{"compound": "gallium aluminum nitride (Ga3AlN4)", "space_group": "#160", "method": "PBEsol", "volume [Å³ per atom]": 11}
{"compound": "Sn5C4Ge", "space_group": "#156", "method": "rVV10", "volume [Å³ per atom]": 19}
{"compound": "scandium aluminum nitride (Sc3AlN4)", "space_group": "#12", "system": "-2.4% equibiaxial strain in (001)", "method": "PET-OMat-S (machine-learned potential)", "volume [Å³ per atom]": 10}
{"compound": "Sn3Ge3P8", "space_group": "#146", "method": "PBE", "volume [Å³ per atom]": 23}
{"compound": "AsTaO4", "space_group": "#65", "method": "MACE-MPA-0 (machine-learned potential)", "volume [Å³ per atom]": 13}
{"compound": "In4PAs2Sb", "space_group": "#38", "system": "+0.8% [010] uniaxial strain", "method": "PBE", "volume [Å³ per atom]": 31}
{"compound": "Nb-Co compound NbCo2", "space_group": "#164", "method": "PBEsol", "volume [Å³ per atom]": 13, "lab value": "NbCo2 (Fd-3m): volume 12.95 Å³/atom (diffraction)"}
{"compound": "W-Re compound W3Re", "space_group": "#223", "system": "-1.5% equibiaxial strain in (001)", "method": "SevenNet-l3i5 (machine-learned potential)", "volume [Å³ per atom]": 16}